DFT results

Formula & Symmetry & System & expt. & Method & Remark & CBM effective mass [m₀] \\
\hline
CuAu-ordered GaAlN2 & - & - & - & PBE & - & 0.27 \\
rock-salt lithium iodide & - & (001) in-plane biaxial strain of +0.75% & - & mBJ & doubtful & 0.60 \\
rhombohedral KNbO3 & R3m & at 2 GPa & - & WC & - & 0.60 \\
zinc(II) selenide & - & at 1 GPa & ZnSe (F-43m) at ambient pressure: electron mass 0.13 m_e & PBE+D3(BJ) & - & 0.10 \\
MgHgS2 & P-4m2, tetragonal & - & - & revPBE & - & 0.17 \\
lanthanum oxychloride & P4/nmm, tetragonal & - & - & PBEsol & - & 0.70 \\
wurtzite AlN & P63mc & -2% biaxial strain in the (0001) plane & - & PBEsol & - & 0.31 \\
3C-SiC & F-43m & -3% uniaxial strain along [001], other dimensions held & unstrained SiC (zincblende, F-43m): electron mass 0.31 m_e & GFN1-xTB (tight binding) & doubtful: the result may have an error that comes from the set-up or the analysis & 0.43 \\
wurtzite ZnO & P63mc & +2.25% biaxial strain in the (0001) plane & unstrained ZnO (wurtzite, P63mc): electron mass 0.24 m_e & PW91 & - & 0.15 \\
hexagonal lithium phosphide & - & +1.5% (11-20) biaxial strain, out-of-plane dimension fixed & - & PBE & - & 0.31 \\
caesium dichloroiodide & R-3m, rhombohedral & - & - & TPSS & - & 1.08 \\
rock-salt strontium sulphide & - & - & - & TASK & - & 0.42 \\
cassiterite (stannic oxide) & - & (001) in-plane biaxial strain of +0.75% & unstrained SnO2 (P42/mnm): electron mass 0.3 m_e (density-of-states) & LDA (VWN) & - & 0.17 \\
HfNiGe & F-43m & - & - & PBE & - & 0.63 \\
lead magnesium tungstate & Fm-3m, cubic & at the lattice parameters of Ba2MgWO6 & - & PBEsol & - & 0.98 \\
AlB2P2As & I-4m2, tetragonal & - & - & PBEsol & doubtful & 0.38 \\
CsCl-type cesium iodide & - & - & electron mass 0.96 m_e (CsCl type, polaron mass) & SCAN & - & 0.30 \\
zinc-blende boron phosphide & - & +1.5% (110) biaxial strain, out-of-plane dimension fixed & unstrained BP (zincblende, F-43m): electron mass 0.67 m_e (300 K) & r2SCAN & - & 0.30 \\
TiSiC2 & P-4m2, tetragonal & (110) in-plane biaxial strain of +1% & - & rSCAN & - & 0.52 \\
rock-salt strontium telluride & - & - & - & PBEsol & - & 0.33 \\
CdZn2SSe2 & I-4m2 & on the lattice of MgZn2SSe2 & - & PBE+D4 & - & 0.11 \\
BaAlGeH & P3m1 & -2% biaxial strain in the (0001) plane & - & BLYP & - & 0.41 \\
ZnS & F-43m & on the lattice of ZnSe & unstrained ZnS (zincblende, F-43m): electron mass 0.34 m_e (average mass at zone centre) & PBE & - & 0.13 \\
AlB2N2P & I-4m2 & -3.6% uniaxial strain along [100] & - & LDA & - & 0.32 \\